Calculated properties

- ScZr2N3 (Immm, #71): isotropic Eliashberg theory in r2SCAN superconducting critical temperature T_c (isotropic Migdal–Eliashberg, r2SCAN) 3.5 K
- YScSe3 (Pnma, #62): r2SCAN+rVV10 crystal density 5.14 g/cc, energy above the convex hull of competing phases 6 meV per atom, cohesive energy 5.41 eV/atom
- Ag2PbSeS2 (Cmc21, #36): HSE06+D3 ΔE_f -0.1 eV/atom
- beta-LiGaO2: HSE06 theoretical band gap E_g 5.1 eV [experiment: band gap 5.6 eV (orthorhombic)]
- Sr3Nb6O11 (P-3m1, #164): a fit to the RPA's screening (on r2SCAN's bands) screening wave vector 1.39 Å⁻¹
- AcN (Fm-3m, #225): HSE06 theoretical min. direct gap 0.50 eV, crystal density 9.56 g/cc
- SrCuP (P63/mmc): r²SCAN volume per atom 21 Å³ per atom
- Ti8O2N3 (R-3m): r²SCAN bulk modulus 202 GPa
- BiAlTeO6 (P-31c, #163): r²SCAN volume per atom 12 Å³ per atom
- V2Cu (Immm), no spin: r²SCAN theoretical band gap E_g 0.0 eV
- WFeB (Pnma), (101) surface: r²SCAN surface energy per unit area 3.2 J/m2
- Ba6ZrS8 (Fm-3m, #225), (210) facet: r²SCAN surface energy per unit area 0.6 J/m2
- GeTe2 (I-42d, #122): HSEsol volume per atom 34 Å³ per atom
- AcBiO3 (P21/c, #14): r2SCANh ΔE_f -2.5 eV/atom
- olivine-type LiScSiO4: a learned potential, at 300 K with vibrations, on a structure that the potential relaxed and DFT didn't finite-temperature volume V at 300 K (MLIP, vibrations included) 10.72 Å³ per atom [experiment: volume 10.70 Å³/atom (diffraction)]
- ThMn4Al8 (I4/mmm, #139): r²SCAN crystal density 5.34 g/cc, energy above the convex hull of competing phases -5 meV per atom, cohesive energy 4.01 eV/atom, density of states at the Fermi energy 0.44 per eV per atom